Simulation summary

compound & symmetry & system & method & average volume per atom [Å3/atom] & observed \\
\hline
Ti₃W₅ intermetallic & Pmm2 & - & DFT (r2SCAN) & 16.2 & - \\
CdZn2S3 & Imm2 & - & vdW-DF3-opt2 & 21.3 & - \\
Sn₄CGe₃ & Amm2 & - & hybrid DFT (HSE06) & 25.6 & - \\
Pt₄Pb intermetallic & I4/m & - & DFT (r2SCAN) & 16.8 & - \\
InSbSTe₂ & C2/m & - & DFT (LDA) & 27.8 & - \\
alpha-GeSe & Pnma & under uniaxial strain of -1% in the [010] direction & rVV10 & 25.0 & unstrained GeSe (Pnma): volume = 22.91 Å³/atom (diffraction) \\
BaCaBiSbO6 & R3 & - & hybrid DFT (HSE06) & 14.9 & - \\
Ga₄BP₅ & I4̄ & - & DFT-PBEsol & 18.0 & - \\